Computed values

Formula, Symmetry, Case, Functional, Remark, Result, observed
intermetallic TaNbWMo, "I4/mmm, tetragonal", "-1.5% biaxial strain in the (001) plane, other dimensions held", DFT-HSE06, -, computed band gap 0.00 eV, -
intermetallic ZrNi4Ag, "F-43m, cubic", -, DFT (LDA), -, volume 12.3 Å³ per atom, -
BeSe, P-3m1, -, rev-vdW-DF2, -, computed smallest direct gap 4.093 eV, "BeSe (zincblende, F-43m): smallest direct gap 5.5 eV (direct gap at zone centre)"
intermetallic PtAlSn, "F-43m, cubic", -, DFT-HSE06, -, elastic constant C44 42.81 GPa; Poisson's ratio (Hill average) 0.366; longitudinal speed of sound in a polycrystal 4.364 km/s; transverse speed of sound in a polycrystal 2.003 km/s; elastic Debye temperature 250.0 K, -
L12 NbRh3, -, -2% biaxial strain in the (111) plane, r2SCAN+SOC, -, "density of states within about 0.2 eV of the Fermi level 0.506 states/eV per atom; mean Fermi velocity 5.632 10⁵ m/s; energy relative to the unstrained cell 23.08 meV/atom; mean in-plane stress, positive in tension -13.40 GPa", -
intermetallic Zn2NiCu, "P4/mmm, tetragonal", -, PET-OMat-S (machine-learned potential), -, formation energy -0.17 eV per atom, -
GaAlBP3, P3m1, at 16 GPa, rSCAN, -, volume 15.5 Å³ per atom, -
intermetallic CuAg2In, "I4/mmm, tetragonal", -, DFT-r2SCAN, -, lowest optical phonon at the zone centre (negative if imaginary) 81.20 cm⁻¹, -
Cs3TeO4F, "P-43m, cubic", -1.5% biaxial strain in the (111) plane, DFT-PBEsol, without LO-TO splitting, highest zone-center phonon frequency 769 cm⁻¹, -
intermetallic TiAg, "Pmma, orthorhombic", -, r2SCAN+rVV10, -, net magnetic moment 0.64 μB per atom, -
Ca2Mg2AsSe2Cl, Imm2, -, DFT (LDA), -, volume 22.7 Å³ per atom, -
bismuth thallium fluoride BiTlF6, "R-3, rhombohedral", -1.2% biaxial strain in the (10-10) plane, DFT-PBEsol, -, lowest optical phonon at the zone centre (negative if imaginary) 70.66 cm⁻¹; mean electronic relative permittivity 3.111; long-wavelength refractive index (mean over directions) 1.764, -
cubic silicon nitride, -, -, DFT-HSE06, -, computed band gap 4.79 eV, "band gap 4.8 eV (cubic spinel, powder, soft X-ray absorption and emission spectroscopy)"
ZnScAsSe, "R3m, rhombohedral", -, DFT-r2SCAN, -, density 4.275 g/cm³; mean distance to the nearest neighbour 2.493 Å; lattice constant a 4.145 Å; lattice constant c 20.70 Å; mean distance from the Sc site to its 4 nearest neighbours 2.599 Å, -
CaPd2PSi, "I4mm, tetragonal", -, DFT-PBEsol, -, bulk modulus 124 GPa, -
Zn5S3Te2, "R3m, rhombohedral", -, PET-OMAD-S (machine-learned potential), -, lowest optical phonon at the zone centre (negative if imaginary) 32.82 cm⁻¹; mean lattice thermal conductivity at 300 K 7.160 W/(m K); lattice thermal conductivity across the c axis at 300 K 8.111 W/(m K); mean lattice thermal conductivity at 300 K with a single isotope of each element 7.361 W/(m K), -